PET-OMat-S (machine-learned potential) run on Au2ScAsSe4 (space group I-4) finished: mean atomic volume = 27.7 Å3/atom
SevenNet-l3i5 (machine-learned potential) run on KZr3O6 (space group Cm) (remark: without LO-TO splitting) finished: highest Γ-point phonon frequency = 522 cm-1
r2SCAN-L run on fct iron platinum finished: magnetization M = 1.68 μ_B/atom; vs expt.: net moment = 1.7 μB/atom
r2SCAN meta-GGA run on Co3Hf8Ni (space group #123), under biaxial strain of +2.25% in the (001) plane (remark: doubtful: two programs disagree under PBEsol) finished: magnetization M = 0.23 μ_B/atom